Computed values

With PET-OMat-S (machine-learned potential), we obtain for Al₅PtCu₄ (space group P4/mmm) a lowest zone-center optical phonon frequency (negative if imaginary) of 60.11 1/cm.
Calculations on HfRb₄Se₄ (space group I4̄2m) (biaxial ε_∥ = +2.25%, (001) plane) with r2SCAN meta-GGA yield an E_strained − E_unstrained of 3.687 meV atom⁻¹ and an average in-plane stress (σ_xx + σ_yy)/2 (tensile > 0) of 0.531 GPa.
With MACE-MPA-0 (machine-learned potential), we obtain for NbFeLaBaO₆ (space group I4̄) a lowest zone-center optical phonon frequency (negative if imaginary) of -110.3 1/cm.
With r2SCAN meta-GGA, we obtain for La₂CaGeO₆ (space group R3̄) a B_0 of 141 GPa.
With DFT-LDA, we obtain for RuW₂ (space group I4/mmm) an enthalpy of formation of 0.28 eV atom⁻¹.
With PET-OMAD-S (machine-learned potential), we obtain for strontium hafnium oxide (space group Cmcm) a volume per atom of 20.6 Å3/atom.
With GGA-PBEsol, we obtain for ZnPt₂La₃Mg₃ (space group P6̄2m) an enthalpy of formation of -0.66 eV atom⁻¹.
With HSE06 hybrid DFT, we obtain for Al₄Cu₂Co (space group C2/m) (biaxial ε_∥ = +3%, (001) plane) a volume per atom of 13.6 Å3/atom.
Calculations on CuLaSb₂O₇Cl (space group P4/mmm) with r2SCAN meta-GGA yield a density of states N(E) averaged over approximately E_F ± 0.4 eV of 0.112 states/eV per atom, a spin polarisation near the Fermi level of -60.11 % and a maximum site-projected spin moment of 0.696 μB.
Calculations on IrRuNb₂O₈ (space group Imm2) with r²SCAN+SOC yield a maximum site-projected spin moment of 0.714 μB and a magnitude of the largest atomic orbital magnetic moment of 0.048 μB.
Calculations on silicon(IV) selenide (space group Ibam) (under an applied pressure of 2 GPa) with rev-vdW-DF2 (remark: doubtful: it relaxed to a cell whose proportions differ from the given one's by over 8%) yield a strong optical absorption onset E_onset at 10 μm⁻¹ of 2.681 eV, a R at 589 nm of 27.10 %, a refractive index at 589 nm of 3.170, a 589 nm extinction coefficient of 0.058, a refractive index at 193 nm of 1.948 and a 193 nm extinction coefficient of 2.334.
With MS2, we obtain for GeSb₃ (space group R3̄m) (cell parameters taken from SnSb₃) a density of states N(E) averaged over approximately E_F ± 0.2 eV of 0.524 states/eV per atom.
Calculations on Al₃ReZr₃Si₂ (space group P6̄2m) with GGA-PBEsol yield a density of states N(E) averaged over approximately E_F ± 0.2 eV of 0.554 states/eV per atom.
With MACE-MPA-0 (machine-learned potential), we obtain for In6WO12 (space group R-3) a volume per atom of 12.9 Å3/atom. When it is measured, the volume is 12.19 Å³/atom (diffraction).
Calculations on Co₂Ru₃ (space group I4/mmm) (+1.2% axial strain in the [001] direction) with DFT-LDA (remark: doubtful) yield a magnetic moment per atom of 0.37 Bohr magnetons per atom.
Calculations on Co4Si (space group I4/m) (spins parallel) with BEEF-vdW yield a magnetic moment per atom of 0.96 Bohr magnetons per atom.
Calculations on W5Nb (space group P4/mmm) with GGA-PBEsol yield a volume per atom of 16.0 Å3/atom.
With BEEF-vdW, we obtain for Cu₇Ni₅ (space group Cmmm) (remark: doubtful: it includes the strain energy of another functional's geometry) an enthalpy of formation of 0.05 eV atom⁻¹.
With r2SCAN meta-GGA, we obtain for Ni₄Pt₃Mn (space group P4/mmm) (biaxial ε_∥ = -0.5%, (001) plane) (remark: not the ground state) a magnetic moment per atom of 1.03 Bohr magnetons per atom.
Calculations on GaAlO3 (space group Cmcm) with r2SCAN meta-GGA yield a calculated direct band gap of 3.642 eV. Experiment gives GaAlO3 (alloy, R-3c) a band gap of 6.45 eV (film, XPS energy-loss onset).
With GGA-PBEsol, we obtain for Eu2O2Se (space group P-3m1) (+1.5% uniaxial strain along [11-20]) a magnetic moment per atom of 2.40 Bohr magnetons per atom.
With HSE06+BSE, we obtain for Mg2SSe (space group I-42d) a refractive index at 589 nm including excitonic effects of 2.303.
With MVS, we obtain for CuHfF₆ (space group R3̄) a magnetic moment per atom of 0.12 Bohr magnetons per atom.
With r2SCAN meta-GGA, we obtain for GaIr (space group Pnma) (cell parameters taken from IrSi) an average nearest-neighbor distance of 2.463 Å and an average distance from the Ga site to its 8 nearest neighbors of 2.533 Å.
Calculations on Al₃AgCu₃ (space group P1) (ordered, space group P1, 50% unlike pairs) with r²SCAN+SOC yield a density of states N(E) averaged over approximately E_F ± 0.4 eV of 0.265 states/eV per atom.
With HISS, we obtain for SnSc₃N₂ (space group P6₃/mmc) a calculated energy band gap of 0.00 eV.
Calculations on Pt5CuP (space group P4/mmm) (+1.5% biaxial strain in the (001) plane) with LAK yield a density of states N(E) averaged over approximately E_F ± 0.2 eV of 0.752 states/eV per atom.
Calculations on CuIrRuNb (space group Pmmm) (biaxially strained by +2.4% in the (001) plane, cell otherwise fixed) with r2SCAN meta-GGA yield a density of states N(E) averaged over approximately E_F ± 0.2 eV of 0.933 states/eV per atom, an average Fermi velocity of 2.857 10⁵ m/s, an E_strained − E_unstrained of 27.07 meV atom⁻¹ and an average in-plane stress (σ_xx + σ_yy)/2 (tensile > 0) of 12.23 GPa.
Calculations on RbCsTeSe (space group P3m1) with MS1 yield an effective mass of electrons of 0.37 m₀.
Calculations on SrCa3Ag4 (space group P3m1) with GGA-PBEsol yield a B_0 of 22 GPa.
With PBEsol+DMFT, we obtain for Nb₂MgB₆ (space group P6/mmm) a calculated energy band gap of 0.00 eV.
Calculations on Ba₄SrPbN₂Bi₂ (space group Cmmm) with GGA-PBEsol yield a lowest zone-center optical phonon frequency (negative if imaginary) of -149.5 1/cm.